Computed values

Within HISS, Ni2HfSi2 in I4/mmm, #139 is found to have an atomic volume of 13.2 Å³/atom.

Zn2HgCdS4 in P-42m, #111 was studied in vdW-DF2, where its atomic volume equals 25.0 Å³/atom.

Within r²SCAN, defect chalcopyrite Ga2CdS4 in I-4, #82 is found to have an atomic volume of 22.9 Å³/atom. Measurements on Ga2CdS4 (I-4) find a volume of 22.37 Å³/atom (diffraction).

Within LDA, Sr2Hf3S8 in C2/m is found to have an atomic volume of 24.0 Å³/atom.

In3PO7 in R3m, #160 was studied in AM05, where its atomic volume equals 14.0 Å³/atom.

CuK3C4N4 in R3c, #161 was studied in PBEsol, where its atomic volume equals 19.0 Å³/atom.

Within PET-MAD-S 1.6 (machine-learned potential), ZnAlAsSe in R3m is found to have an atomic volume of 22.8 Å³/atom.

Within LDA, Sc4PAsBi2 in P2/m, #10 is found to have an atomic volume of 21.6 Å³/atom.

Within HSE06, WHf3N4 in Cmmm, #65 is found to have an atomic volume of 11.1 Å³/atom.

Within PBEsol, Al4NP3 in Amm2, #38 (at 12 GPa) is found to have an atomic volume of 15.8 Å³/atom.

LiK2I2Br in Immm, #71 was studied in r²SCAN, where its atomic volume equals 36.7 Å³/atom.

ordered W0.5Mo0.5Si in P2_1/m, #11 was studied in PBEsol, where its atomic volume equals 13.9 Å³/atom.